Calculated properties

formula & symmetry & case & theory & remark & result & observed \\
\hline
CsCdF₂I & Pmmm, #47 & - & PBE+D3(BJ) & doubtful & lowest optical phonon frequency at Γ (imaginary shown as negative) -45.72 cm^-1 & - \\
SnCO$_{4}$ & I-4, #82 & biaxially strained by -2.4% in the (001) plane & PBE & - & lowest optical phonon frequency at Γ (imaginary shown as negative) 145.6 cm^-1; average high-frequency dielectric constant 3.458; direction-averaged n(0) 1.859; Δn (n$_{e}$ − n$_{o}$) 0.045 & - \\
BaCaAsI & Pmm2 & - & PBE & - & lowest optical phonon frequency at Γ (imaginary shown as negative) 23.61 cm^-1 & - \\
TaNb2CO2 & Cm & - & SevenNet-l3i5 (machine-learned potential) & - & lowest optical phonon frequency at Γ (imaginary shown as negative) 121.8 cm^-1 & - \\
PbGe2SiO8 & Pmmm & - & r2SCAN & - & lowest optical phonon frequency at Γ (imaginary shown as negative) 34.08 cm^-1 & - \\
zinc-blende SnGe & - & biaxially strained by +1.5% in the (001) plane & GFN1-xTB (tight binding) & - & lowest optical phonon frequency at Γ (imaginary shown as negative) 223.4 cm^-1 & - \\
MgSi$_{2}$ & P-3m1, #164 & - & WC & - & lowest optical phonon frequency at Γ (imaginary shown as negative) 137.7 cm^-1 & - \\
fluorite-type LaH2 & Fm-3m & - & PET-OMAD-S (machine-learned potential) & - & lowest optical phonon frequency at Γ (imaginary shown as negative) 607.8 cm^-1 & - \\
rhombohedral SbI$_{3}$ & - & +1% (0001) biaxial strain, out-of-plane dimension fixed & PBE+D3(BJ) & - & lowest optical phonon frequency at Γ (imaginary shown as negative) 35.47 cm^-1; average high-frequency dielectric constant 7.345; direction-averaged n(0) 2.710; Δn (n$_{e}$ − n$_{o}$) -0.341 & unstrained SbI3 (R-3): electronic permittivity = 4.4 (along c), refractive index = 2.78 (at 589 nm, 298 K), size of the birefringence = 0.46 (single crystal, at 700 nm, 295 K, uniaxial negative) \\
Ag$_{2}$La & P6/mmm, #191 & - & MACE-MPA-0 (machine-learned potential) & - & lowest optical phonon frequency at Γ (imaginary shown as negative) 69.52 cm^-1 & - \\
Al$_{2}$PAs & R3m, #160 & - & PBE & - & lowest optical phonon frequency at Γ (imaginary shown as negative) 90.15 cm^-1 & - \\
Al$_{3}$Ga$_{2}$Sc$_{2}$N$_{7}$ & Cm, #8 & - & PET-OMAD-S (machine-learned potential) & - & lowest optical phonon frequency at Γ (imaginary shown as negative) 145.0 cm^-1 & - \\
3R-AlCuO$_{2}$ & - & - & PBE & - & lowest optical phonon frequency at Γ (imaginary shown as negative) 152.1 cm^-1; average high-frequency dielectric constant 5.511; direction-averaged n(0) 2.348; Δn (n$_{e}$ − n$_{o}$) -0.308 & electronic permittivity = 5.1 (single crystal, in the basal plane, fit to refractive-index dispersion from interference fringes) \\
WMoO4 & P2/c & - & MACE-MPA-0 (machine-learned potential) & doubtful: it relaxed to a cell whose proportions differ from the given one's by over 8% & lowest optical phonon frequency at Γ (imaginary shown as negative) 100.1 cm^-1 & - \\
Ru$_{2}$CaPbO$_{6}$ & I-42m, #121 & - & MACE-MPA-0 (machine-learned potential) & - & lowest optical phonon frequency at Γ (imaginary shown as negative) -129.3 cm^-1 & - \\
SnGeSi$_{4}$ & P3m1, #156 & +1.5% uniaxial deformation along [1-100] & LDA & - & lowest optical phonon frequency at Γ (imaginary shown as negative) 61.68 cm^-1 & - \\